Simulation summary

Within rev-vdW-DF2, Si3C2 (R3m, No. 160) (under biaxial strain of -3% in the (0001) plane) is found to have a calculated band gap of 0.00 eV.
MnSnSe3 (R3, No. 146) was studied in HSE06, where its calculated band gap equals 0.00 eV.
Zn4Te3S (Cm) was studied in r2SCAN+rVV10, where its calculated band gap equals 1.10 eV.
Within HSE06@PBE, BiSb3Se4Te2 (Pm, No. 6) (+2.4% biaxial (001) strain at constant perpendicular cell length) is found to have a calculated band gap of 0.67 eV.
InGa2N3 (Cm, No. 8) was studied in r2SCAN+rVV10, where its calculated band gap equals 0.91 eV.
Within HSEsol, ScAlN2 (C2/m) is found to have a calculated band gap of 1.82 eV.
Within WC+U, cubic Laves phase CaPd2 (in the unit cell of EuPd2) is found to have a calculated band gap of 0.00 eV.
Measurements on Mn3Sn (P63/mmc) find a band gap of 0 eV (a metal, no gap). Within PBE, Mn3Sn (I4/mmm, No. 139) is found to have a calculated band gap of 0.00 eV.
In2AuSn (P3m1, No. 156) was studied in PBE, where its calculated band gap equals 0.00 eV.
In experiments on SiO2 (quartz, P3121), the band gap is 9.0 eV (approximate). Within GLLB-SC, alpha-cristobalite SiO2 is found to have a calculated band gap of 9.76 eV.
Within PBEsol0, In3Sb2As (I-4m2, No. 119) (remark: doubtful: the run may have ended in a false, metastable or unconverged electronic or spin state) is found to have a calculated band gap of 0.00 eV.
Within MS2, NiAs-type MnSb (P63/mmc) (spins alternating (0001) planes) is found to have a calculated band gap of 0.00 eV.
Within PBEsol, K2AgCoF6 (Fm-3m, No. 225) (under biaxial strain of +1% in the (001) plane) is found to have a calculated band gap of 0.00 eV.
GeSiO4 (C2) was studied in PBE, where its calculated band gap equals 4.33 eV.
Measurements on unstrained WMoS4 (alloy, P63/mmc) find a band gap of 1.4 eV (photoluminescence at ambient conditions). WMoS4 (P-6m2, No. 187) (under biaxial strain of +2% in the (0001) plane) was studied in HSE06@PBE, where its calculated band gap equals 1.16 eV.
Within PBEsol, Hf2SnSiO8 (Imm2) is found to have a calculated band gap of 2.43 eV.
CdZn3S2Se2 (P3m1, No. 156) (under biaxial strain of -1.2% in the (0001) plane) was studied in GLLB-SC, where its calculated band gap equals 1.53 eV.
SnSi7 (R3m, No. 160) was studied in GFN1-xTB (tight binding) (remark: doubtful: the gap is so narrow that the bands may be crossed or inverted), where its calculated band gap equals 0.13 eV.
In2Ga2AlAs5 (Cm, No. 8) (uniaxial [001] strain of +1%) was studied in HSE06@PBE, where its calculated band gap equals 0.83 eV.
Within HSE06@PBE, Zn4S3Se (P3m1, No. 156) (under 3 GPa) is found to have a calculated band gap of 2.90 eV.
AlAsS2Se2 (P-4, No. 81) (+2% strain along [110], no Poisson relaxation) was studied in HSE06@PBE, where its calculated band gap equals 2.01 eV.
MgSeO4 (Cmcm) was studied in PBE, where its calculated band gap equals 2.97 eV.
Measurements on WMoSe2S2 (alloy, P63/mmc) find an optical gap of 1.74 eV (nanostructure, UV-Vis absorbance). WMoSe2S2 (P-6m2, No. 187) was studied in PBE+D3(BJ), where its calculated band gap equals 0.57 eV.
GaAl3B2N6 (P3m1) (at 8 GPa) was studied in HSE06@PBE, where its calculated band gap equals 5.17 eV.